When As1 Hg1 K1 [#194] is calculated with r²SCAN+rVV10, the bulk modulus B$_{0}$ is 32 GPa.
We ran r2SCAN on Gd2 Hg1 O4 [#164] and found that its bulk modulus B$_{0}$ is 116 GPa.
When Sr(NO$_{3}$)$_{2}$ (strontium nitrate) [#205] is calculated with r2SCAN, the bulk modulus B$_{0}$ is 37 GPa. Experiment gives Sr(NO3)2 (Pa-3) a bulk modulus of 33.7 GPa (at 293 K).
When B1 magnesium selenide is calculated with r²SCAN+rVV10, the bulk modulus B$_{0}$ is 68 GPa. Experimentally, MgSe (Fm-3m) has a bulk modulus of 62.8 GPa (powder, energy-dispersive X-ray diffraction under pressure).
We ran r2SCAN on Mn3Pd [P-4m2] and found that its bulk modulus B$_{0}$ is 106 GPa.
When ordered Hf$_{0.2}$Ti$_{0.8}$Se$_{2}$ [#164] is calculated with r²SCAN+D4, the bulk modulus B$_{0}$ is 33 GPa.
When W5N6 [P63/mcm] is calculated with r2SCAN, the bulk modulus B$_{0}$ is 353 GPa.
When C4 Co1 Sc3 [#71] is calculated with r2SCAN, the bulk modulus B$_{0}$ is 183 GPa.
When Li$_{4}$Fe(As$_{3}$O$_{9}$)$_{2}$·4H$_{2}$O [#2] is calculated with r²SCAN+U, the bulk modulus B$_{0}$ is 21 GPa.
When Ir3 Mg1 [#194] is calculated with r2SCAN, the bulk modulus B$_{0}$ is 253 GPa.
We ran r2SCAN on Mg4ZnSe5 [R3m] and found that its bulk modulus B$_{0}$ is 52 GPa.
We ran r²SCAN+rVV10 on stannite copper cadmium germanium selenide [#121] and found that its bulk modulus B$_{0}$ is 67 GPa.
When orthorhombic zirconium(IV) nitride is calculated with r2SCAN, the bulk modulus B$_{0}$ is 206 GPa. In experiments on Zr3N4 (I-43d), the bulk modulus is 217 GPa (give or take 20, corrected for porosity, by picosecond laser ultrasonics, on a porous, oxygen-bearing polycrystal).
We ran r²SCAN+rVV10 on Ag2HgSiSe3S [Pmn21] and found that its bulk modulus B$_{0}$ is 57 GPa.
When Al1 Ga3 Sc3 [#63] is calculated with r2SCAN, the bulk modulus B$_{0}$ is 88 GPa.
We ran r2SCAN on ordered InTe$_{0.5}$Se$_{0.5}$ [#187] and found that its bulk modulus B$_{0}$ is 17 GPa.
When Au1 Os1 Sc2 [#225] is calculated with r2SCAN, the bulk modulus B$_{0}$ is 148 GPa.
We ran r²SCAN+U on O8 P2 Sr1 V1 Zn1 [#2] and found that its bulk modulus B$_{0}$ is 89 GPa.
We ran r2SCAN on NbPSe [Immm] and found that its bulk modulus B$_{0}$ is 133 GPa.
When Ca2Cu3 [Cmcm] is calculated with r2SCAN, the bulk modulus B$_{0}$ is 48 GPa.
When AgZnPS4 [Pna21] is calculated with r2SCAN, the bulk modulus B$_{0}$ is 41 GPa.
When B2 Ni1 Ta2 [#71] is calculated with r2SCAN, the bulk modulus B$_{0}$ is 289 GPa.
We ran r2SCAN on Nb3 Sb1 Te3 [#176] and found that its bulk modulus B$_{0}$ is 68 GPa.
We ran r2SCAN on Ag1 Dy1 Si1 [#189] and found that its bulk modulus B$_{0}$ is 97 GPa.